{"formula": "CsPbTlCl6", "sg": "P312", "xc": "PBEsol", "calculated smallest direct gap [eV]": 2.215}
{"formula": "AgSbS2", "sg": "Pnma", "case": "(100) surface, 12.3 Å film", "xc": "EV93", "calculated smallest direct gap [eV]": 0.828, "measured": "bulk AgSbS2 (miargyrite, monoclinic, Cc): band gap = 1.72 eV (powder, diffuse reflectance spectroscopy)"}
{"formula": "Sc2BiSe(11-20) slab", "sg": "R3m", "case": "7.8 Å thick film", "xc": "HSE06", "calculated smallest direct gap [eV]": 0.432}
{"formula": "K2NiF6", "sg": "Fm-3m", "case": "(111) surface, 14.0 Å film", "xc": "HSE06", "calculated smallest direct gap [eV]": 4.744}
{"formula": "Y3ScC2Se2(11-20) slab", "sg": "P3m1", "case": "7.3 Å thick film", "xc": "HSE06", "calculated smallest direct gap [eV]": 1.896}
{"formula": "As2O3", "sg": "P21", "case": "sheet, 2 layers", "xc": "rVV10", "calculated smallest direct gap [eV]": 3.593, "measured": "bulk As2O3 (monoclinic, P21/c): band gap = 4.0 eV"}
{"formula": "chalcopyrite CdSnSb2(110) slab", "case": "9.2 Å thick film", "xc": "HSE06", "calculated smallest direct gap [eV]": 1.150}
{"formula": "Pb2HfRuO6(100) slab", "sg": "I4/m", "case": "5.6 Å thick film", "xc": "HSEsol", "remark": "doubtful: the run may have ended in a false, metastable or unconverged electronic or spin state", "calculated smallest direct gap [eV]": 1.827, "maximum site-projected spin moment [Bohr magnetons]": 0.028}
{"formula": "Cd2ZnS2Te", "sg": "P3m1", "xc": "HSE03+SOC", "remark": "doubtful: the gap is so narrow that the bands may be crossed or inverted", "calculated smallest direct gap [eV]": 0.057}
{"formula": "BaSn2O3", "sg": "Imma", "xc": "HSE12", "calculated smallest direct gap [eV]": 1.640}
{"formula": "Al5P2AsSb2", "sg": "Imm2", "case": "(100) surface, 4.1 Å film", "xc": "MS2", "calculated smallest direct gap [eV]": 2.265}
{"formula": "In3AlP4(11-20) slab", "sg": "R-3m", "case": "3.8 Å thick film", "xc": "HSE06", "calculated smallest direct gap [eV]": 0.505, "measured": "In3AlP4 (alloy, P63mc): band gap = 2.05 eV (nanostructure, 300 K, cathodoluminescence)"}
{"formula": "NaRhS2(11-20) slab", "sg": "P-3m1", "case": "7.2 Å thick film", "xc": "HSE12s", "calculated smallest direct gap [eV]": 1.522}
{"formula": "NaO(100) slab", "sg": "Immm", "case": "12.5 Å thick film", "xc": "MGGAC", "calculated smallest direct gap [eV]": 2.645}
{"formula": "ZnSnSbBi(11-20) slab", "sg": "R3m", "case": "4.5 Å thick film", "xc": "HSE06", "calculated smallest direct gap [eV]": 1.212}
{"formula": "In2Ga3AsSb4", "sg": "Imm2", "xc": "HISS", "calculated smallest direct gap [eV]": 0.612}
{"formula": "GaAlN2(010) slab", "sg": "Pna21", "case": "9.4 Å thick film", "xc": "HSE06", "calculated smallest direct gap [eV]": 3.734}
{"formula": "Cs2K2HgSb2(11-20) slab", "sg": "R-3m", "case": "15.2 Å thick film", "xc": "HSE06", "calculated smallest direct gap [eV]": 1.042}
{"formula": "CdZnO2(010) slab", "sg": "Cmc21", "case": "12.6 Å thick film", "xc": "HSE12", "calculated smallest direct gap [eV]": 1.732}
{"formula": "SrPo(001) slab", "sg": "Fm-3m", "case": "10.1 Å thick film", "xc": "PBEsol", "calculated smallest direct gap [eV]": 1.645}
{"formula": "Sr4O3F2", "sg": "C2/m", "xc": "PBEsol+D3", "calculated smallest direct gap [eV]": 3.668}
{"formula": "K2PdF3Br(010) slab", "sg": "Amm2", "case": "19.8 Å thick film", "xc": "r2SCAN", "calculated smallest direct gap [eV]": 1.190}
{"formula": "Zn2SiF8", "sg": "C2/m", "case": "(001) surface, 8.5 Å film", "xc": "HISS", "calculated smallest direct gap [eV]": 8.457}
{"formula": "LiC2HO2", "sg": "P-1", "xc": "HISS", "calculated smallest direct gap [eV]": 5.528}